Calculated properties

Ti2Mn3Ga (space group C2/m) by r²SCAN → G 82.6 GPa, elastic modulus (E) 190 GPa
O₂Rb₂Sn (space group P2₁2₁2₁, No. 19) by r2SCAN+rVV10 → G 16 GPa, elastic modulus (E) 39 GPa
AgF₄MoO₂ (space group P1̄, No. 2) by r²SCAN → largest atom-resolved magnetic moment 0.51 μ_B, magnetization 0.00 T, energy of the lowest non-ferromagnetic order relative to the ferromagnetic state -41 meV per magnetic atom
LiMnO2 (space group P21/c) by r²SCAN → enthalpy of formation -2.16 eV/atom; vs lab value: LiMnO2 (Pmmn): formation enthalpy = -839.4 kJ/mol (powder, 300 K)
Th3PaO8 (space group P4/mmm) by r²SCAN (remark: the magnetic order is undecided) → largest atom-resolved magnetic moment 0.76 μ_B, magnetization 0.07 T, absolute DOS spin polarization at E_F 100 %, energy of the lowest non-ferromagnetic order relative to the ferromagnetic state 0.0 meV per magnetic atom
GdISe (space group Pmmn, No. 59) by r2SCAN+rVV10 → volumetric mass density 5.59 g cm⁻³, energy relative to the most stable decomposition products 7 meV atom⁻¹, cohesion energy 4.72 eV/atom
OsSb₂ (space group Pa3̄, No. 205) by GGA-PBE → enthalpy of formation 0.30 eV/atom; vs lab value: OsSb2 (Pnnm): formation enthalpy = -22.2 kJ/mol (powder, high-temperature direct synthesis calorimetry)
Ti2TaCo6Ge3 (space group I4/mmm) by r²SCAN → volumetric mass density 9.39 g cm⁻³, energy relative to the most stable decomposition products 36 meV atom⁻¹, cohesion energy 5.19 eV/atom, electronic density of states at the Fermi level N(E_F) 0.13 per eV per atom